Calculated properties

Compound, Symmetry, Case, experiment, Method, Atomic volume [Å^3/atom]
SiGeO4, "P1, #1", P = 2 GPa, -, MACE-MPA-0 (machine-learned potential), 13.2
Mg3ZnO4, Pm-3m, -, -, GGA-PBEsol, 9.4
NiAgIn4, "P4/mmm, #123", -, -, r²SCAN, 21.6
ditantalum silicide, "I4/mcm, #140", biaxially strained by +1.2% in the (110) plane, -, GGA-PBEsol, 16.1
TaVCN, "Imm2, #44", -, -, GGA-PBEsol, 9.8
Zr3S3Se2Te, Cm, -0.75% biaxial strain in the (001) plane, -, rVV10, 25.6
Pt2Ag2Zn, "I4/mmm, #139", -, -, HSE, 15.7
ScAuS2, R-3m, -, -, GGA-PBEsol, 22.0
CsNaSe, "P-6m2, #187", -, CsNaSe (P4/nmm): volume 33.56 Å³/atom (diffraction), GGA-PBEsol, 34.7
skutterudite iridium triantimonide, -, biaxially strained by -1.6% in the (111) plane, unstrained IrSb3 (Im-3): volume 24.73 Å³/atom (diffraction), r²SCAN, 24.8
CsKNa2Te2, "P4mm, #99", biaxially strained by -1.2% in the (110) plane, -, GGA-PBEsol, 36.4
MgZn5CdO7, "Cm, #8", -, -, r2SCAN+rVV10, 12.2
Zn3SO2, "Pm, #6", -, -, MACE-MPA-0 (machine-learned potential), 14.6
Ti6CuPd, "Pm-3, #200", -, -, rev-vdW-DF2, 15.6
Sc2SeP, P63/mmc, -, -, WC, 19.0
AuGa, "P-6m2, #187", -, AuGa (Pnma): volume 17.14 Å³/atom (diffraction), N12, 19.0
K2NiF4-type dicalcium silicate, "I4/mmm, #139", biaxially strained by +3% in the (100) plane, unstrained Ca2SiO4 (P21/c): volume 12.38 Å³/atom (diffraction), SOGGA, 10.9
NbNi2, "Immm, #71", -, -, PET-OMat-S (machine-learned potential), 13.2
Mg2B, "P-3m1, #164", -, -, SevenNet-0 (machine-learned potential), 16.3
Ga3AlN2Sb2, R3m, -, -, r2SCAN+SOC, 18.3
Ba2Sc2Ag2Te5Se, "Amm2, #38", -, -, SG4, 28.1
AgHg2Ga, "R3m, #160", -, -, r2SCAN+SOC, 20.4
CaNiC2, "Amm2, #38", -, -, SG4, 12.2
YBiSbInO6, "R3, #146", P = 2 GPa, -, r2SCAN+D3(BJ), 14.9